CdI2-type FeBr2
functional: r2SCAN+rVV10
net magnetic moment μ: 1.33 Bohr magnetons per atom
expt.: saturation moment per atom 1.416 μB (in a saturating field, 4.2 K, magnetization above the metamagnetic transition at 3.15 T)

rhombohedral Bi (R-3m), (11-20) surface plane, film thickness 6.8 Å
functional: DFT (LDA)
calculated direct gap Eg,dir: 0.282 eV
expt.: bulk Bi (R-3m): smallest direct gap 0.01 eV (0 K, L-point gap of a semimetal, indirect band overlap)

Pd5CdSe (P4/mmm)
functional: DFT (r2SCAN)
lattice parameter a: 4.033 Å
lattice constant c: 7.087 Å
expt.: a = 4.006, c = 7.005 Å (powder XRD)

Ga13C2, thin film exposing the (0001) face, ≈12 Å thick, Ga → Sn substitution at the outermost Ga sites
functional: revPBE
workfunction: 4.45 eV

tetragonal ordered Hf0.5Ti0.5O2 (I-4m2), neutral Hf-on-Ti antisite, 30 atoms per supercell
functional: B3LYP
calculated widest DOS gap near the Fermi level EF: 4.332 eV
calculated HOMO-LUMO gap: 4.332 eV
expt.: Hf0.5Ti0.5O2 (orthorhombic, Pbcn): optical gap 3.42 eV (film, as deposited, indirect allowed transition, XPS Hf:Ti 0.48:0.52, optical absorption)

TiTaC2 (R-3m), Mn substituting for Ti, 1 in 7
functional: DFT-PBEsol
lattice parameter a: 3.090 Å
lattice constant c: 15.04 Å
avg. dopant–NN distance (6 neighbors): 2.135 Å
ΔV_atom/V_atom: -0.958 %

monoclinic BiSbTe3 (C2/m), freestanding sheet, 1-layer
functional: PBE+D3(BJ)
calculated direct gap Eg,dir: 1.060 eV

tetragonal ordered Hf0.5Zr0.25Ti0.25O2 (I-42m), neutral Zr-on-Hf antisite, 24 atoms per supercell
functional: hybrid DFT (HSE06)
calculated widest DOS gap near the Fermi level EF: 5.078 eV
calculated HOMO-LUMO gap: 5.078 eV

tetragonal SiAl7 (P4/mmm), substitutional Cd impurity at the Si site, 1-in-8 replacement
functional: DFT-PBEsol
average DOS within approximately ±0.4 eV of the Fermi level: 0.407 states/eV per atom

tetragonal SrZrIn6 (P4/mmm), substitutional Al impurity at the In site (next to 8 In, 2 Sr and 2 Zr), Al doping level: 16.7%
functional: DFT (LDA)
average DOS within approximately ±0.4 eV of the Fermi level: 0.484 states/eV per atom

trigonal Hf2TiSe4Te2 (P3m1), substitutional Br impurity at the Te site (next to 3 Hf), Br doping level: 25%
functional: DFT-PBEsol
remark: doubtful
average DOS within approximately ±0.4 eV of the Fermi level: 0.312 states/eV per atom

rhombohedral SnBiSbTe4 (R3m), freestanding sheet, 1-layer
functional: HSE03
calculated E_gap: 0.83 eV

w-BN (P63mc), (10-10) surface, 8.9 Å film
functional: PET-OMat-S (machine-learned potential)
E_surf: 2.04 J/m2

CaH2 (Fm-3m), (110) surface, 17.1 Å film
functional: DFT-PBEsol
slab thickness between the outermost nuclei: 15.28 Å
shortest interatomic distance: 2.227 Å

orthorhombic Fe2Co (Fmmm), (010) surface plane, film thickness 7.9 Å
functional: PET-OMat-S (machine-learned potential)
E_surf: 2.39 J/m2

L12 PdPt3, (111) surface plane, film thickness 6.9 Å
functional: DFT (LDA)
workfunction: 5.97 eV